First-principles data

ordered Sc₀.₆Al₀.₄N in I4/mmm | r2SCAN meta-GGA (remark: without LO-TO splitting) | highest-frequency Γ mode without LO–TO splitting: 818 cm-1
Bi₂InTl in P4/mmm | SevenNet-0 (machine-learned potential) | V/N: 31.5 A^3/atom
ordered KI₀.₅Br₀.₅ in P4/mmm | HSE06 hybrid DFT | calculated E_gap: 4.15 eV
ordered AlIn₀.₅Ga₀.₅O₃ in P3̄m1, +0.8% biaxial strain parallel to (0001) | DFT-LDA | calculated min. direct gap: 2.428 eV
ordered Hf₀.₇₅Zr₀.₂₅S₂ in C2/m, ε_[001] = +1%, uniaxial | PBE+D3(BJ) | directionally averaged hole effective mass (harmonic mean): 0.660 m_0 | ΔE vs. the undeformed cell: 0.858 meV per atom | uniaxial stress (+ tensile, − compressive): 1.345 GPa
TaVGe2 in R-3m | TPSS (remark: not the ground state) | total magnetic moment per atom: 0.28 Bohr magnetons per atom
Cu6Hg3As4S12 in R3, +1.5% uniaxial strain along [0001] | GGA-PBEsol | lattice constant a: 13.57 Å | lattice parameter c: 9.387 Å | volumetric mass density: 5.545 g cm⁻³ | avg. NN distance r_NN: 2.303 Å | smallest first-neighbour distance of mercury: 2.528 Å | distance from mercury to the furthest atom in its first coordination sphere: 2.561 Å; vs experimental value: unstrained Cu6Hg3As4S12 (aktashite, R3): a = 13.73, c = 9.329 Å, density 5.5 g/cm³ (experimental density)
CuCd4Sb3 in P-6m2, at 1 GPa | GGA-PBEsol | lattice constant a: 4.940 Å | lattice parameter c: 8.957 Å | volumetric mass density: 7.706 g cm⁻³ | avg. NN distance r_NN: 2.807 Å | average nearest-neighbor distance at the 8-coordinate Sb site: 3.072 Å
hexagonal MoTe₂, ε = +2% along [112̄0], all other strain components zero | HSE06@PBE | calculated E_gap: 1.10 eV; vs experimental value: unstrained MoTe2 (2H, P63/mmc): band gap 1.0 eV
Ba₂O₆SnTi in Pmm2, ε = +1.6% along [001], all other strain components zero | PET-OMAD-S (machine-learned potential) | ΔE vs. the undeformed cell: 2.000 meV per atom | uniaxial stress (+ tensile, − compressive): 2.899 GPa
Pb2AlBiO6 in Fm-3m, at 6 GPa | SCAN | V/N: 12.3 A^3/atom
AgCl₂Na in R3̄m | GGA-PBE | ΔE_f: -1.13 eV per atom
Cu₂GaSe₄V in I4̄, at the lattice parameters of Cu₂GaAlSe₄ | HSEsol | total magnetic moment per atom: 0.25 Bohr magnetons per atom
ordered InTe₀.₂₅Se₀.₅S₀.₂₅ in R3m | MACE-MPA-0+D3(BJ) (machine-learned potential) | ΔE_f: -0.45 eV per atom
CoIrSi₂ in Pmn2₁ | GGA-PBE | volumetric mass density: 9.708 g cm⁻³ | avg. NN distance r_NN: 2.338 Å | lattice constant a: 3.083 Å | cell parameter along the b axis: 5.465 Å | lattice parameter c: 6.240 Å | average nearest-neighbor distance at the 10-coordinate Co site: 2.594 Å
GaScSe₂Te in R3m | optB88-vdW | V/N: 25.8 A^3/atom
CdMg₂O₃ in Immm, -1.5% biaxial strain parallel to (001) | GGA-PBEsol | lattice constant a: 3.039 Å | cell parameter along the b axis: 4.381 Å | lattice parameter c: 9.475 Å | volumetric mass density: 5.503 g cm⁻³ | avg. NN distance r_NN: 2.100 Å | smallest first-neighbour distance of cadmium: 2.190 Å
Se₂Te₅Zn₇ in R3m, (0001) biaxial strain, ε_∥ = -2.4%, ε_⊥ = 0 | PET-OMat-S (machine-learned potential) | ΔE vs. the undeformed cell: 11.70 meV per atom | avg. in-plane stress (+ = tension): -2.965 GPa
orthorhombic MgN₂Si in Pna2₁, [001]–[010] shear strain: +1.2% | GGA-PBEsol | calculated min. direct gap: 4.479 eV; vs experimental value: MgN2Si (Pna21): smallest direct gap 6.35 eV (film, optical transmittance)
CuNaSe in P4/nmm, ε_[110] = +2%, uniaxial | GGA-PBEsol | lowest optical-branch frequency at the BZ center (negative for an imaginary mode): 45.25 cm-1
ordered Hf₀.₇₅Zr₀.₂₅O₂ in P4̄m2, -1% biaxial strain parallel to (100) | GGA-PBE (remark: doubtful) | directionally averaged hole effective mass (harmonic mean): 1.223 m_0
MnZn3 in Pm-3m | LAK (remark: not the ground state) | calculated E_gap: 0.00 eV
ordered Hf₀.₂₅Zr₀.₇₅O₂ in Cmmm | MACE-MPA-0 (machine-learned potential) | ΔE_f: -3.50 eV per atom
LaAgAl3 in I4mm | DFT-LDA | density of states within about 0.2 eV of the Fermi energy: 0.283 states/eV per atom
ordered Hf₀.₅Ti₀.₅O₂ in Pmc2₁, +0.75% biaxial strain parallel to (100) | r2SCAN meta-GGA (remark: without LO-TO splitting) | highest-frequency Γ mode without LO–TO splitting: 977 cm-1
InGaN2 in P3m1 | BLYP+D3 | ΔE_f: -0.34 eV per atom
CuGaNi₄Se₈ in F4̄3m, +1.5% biaxial strain parallel to (110) | MACE-MPA-0 (machine-learned potential) | V/N: 19.5 A^3/atom
Pd2NiSn2 in I41/amd | GGA-PBE | V/N: 17.9 A^3/atom
Ga₄N₃P in P4̄3m, P = 15 GPa | GGA-PBE | lowest optical-branch frequency at the BZ center (negative for an imaginary mode): 144.3 cm-1
AuCu5Sn6 in P-3m1 | PET-OMat-S (machine-learned potential) | second-order elastic constant C44: 36.20 GPa
CTi2O6 in C222 | GGA-PBE (remark: doubtful) | average electron effective mass: 1.60 m_0
ordered Hg₀.₅Mg₀.₅S in Cm | GGA-PBEsol | calculated min. direct gap: 0.846 eV